First-principles data

| formula | space group | observed | method | volume [Å³ per atom] |
|---|---|---|---|---|
| Al₃BAs₄ | Cm, #8 | - | GFN1-xTB (tight binding) | 19 |
| Ba₃AgAu₃In₂ | Cm, #8 | - | GGA-PBEsol | 28 |
| Nb₃C₂ | C2/m, #12 | - | PET-OMAD-S (machine-learned potential) | 13 |
| Ge4P5N3 | R3 | - | r²SCAN | 14 |
| Zn₅CdS₅Se | P2, #3 | - | r²SCAN | 21 |
| Co₂CuPtNi₃ | P-1, #2 | - | r²SCAN | 12 |
| Sc₂GeO₅ | I4₁/amd, #141 | Sc2GeO5 (C2/c): volume 12.69 Å³/atom (diffraction) | MACE-MPA-0 (machine-learned potential) | 14 |
| TiCuNiAl | F-43m, #216 | - | EAM (force field) | 14 |